Calculated properties

Task: estimate the DFT (LDA) result for TaRuAs [F-43m] (remark: doubtful).
Answer: εs 31

Task: estimate the DFT-PBEsol result for HfTi2GeC4 [P3m1] (remark: doubtful).
Answer: εs 28

Task: estimate the DFT (r2SCAN) result for monoclinic gallium oxide (under biaxial strain of +2.4% in the (100) plane).
Answer: εs 12
In experiments on unstrained Ga2O3 (β, monoclinic, C2/m), the static permittivity is 10.

Q: What does DFT-PBEsol give for SrCu2O2 [I41/amd] (uniaxial strain ∥ [110]: +0.8%)?
A: The εs is 15.

Q: What does DFT (r2SCAN) give for Sr2TlInBr2Cl4 [P1]?
A: The εs is 13.

Q: What does DFT-PBEsol give for CdZn5SSe5 [Cm] (+3.6% shear, axes [001] and [010]) (remark: doubtful)?
A: The εs is 10.

Task: estimate the DFT (r2SCAN) result for SrHfO3 [Cmcm] (on the lattice of SrPtO3).
Answer: εs 21
Experiment gives unstrained SrHfO3 (orthorhombic perovskite, Pnma) a static permittivity of 26.2 (300 K, parallel-plate capacitance).

Task: estimate the DFT-PBEsol result for Rb2BiIO6 [Fm-3m] (remark: doubtful).
Answer: εs 32

Task: estimate the r2SCAN+D3(BJ)-ATM result for CsSrH2F [P4/mmm].
Answer: εs 14

Task: estimate the r2SCAN+D4 result for Zn2AlGa3O8 [R-3m].
Answer: εs 10

Task: estimate the DFT-PBEsol result for K2TeBr4I2 [I4/m] (under biaxial strain of -3% in the (001) plane).
Answer: εs 10

Q: What does DFT (r2SCAN) give for MgZn4Se5 [I-4m2] (under biaxial strain of -1.5% in the (001) plane)?
A: The εs is 9.

Task: estimate the DFT-PBEsol result for NbNO [C2/m].
Answer: εs 58

Task: estimate the r2SCAN+D3(BJ) result for BaNbSbO6 [Cm].
Answer: εs 13

Task: estimate the DFT (r2SCAN) result for Li3NbSe3Te [R3m].
Answer: εs 4

Task: estimate the DFT-PBEsol result for La4Ti3O12 [R-3] (+0.75% biaxial strain in the (0001) plane).
Answer: εs 66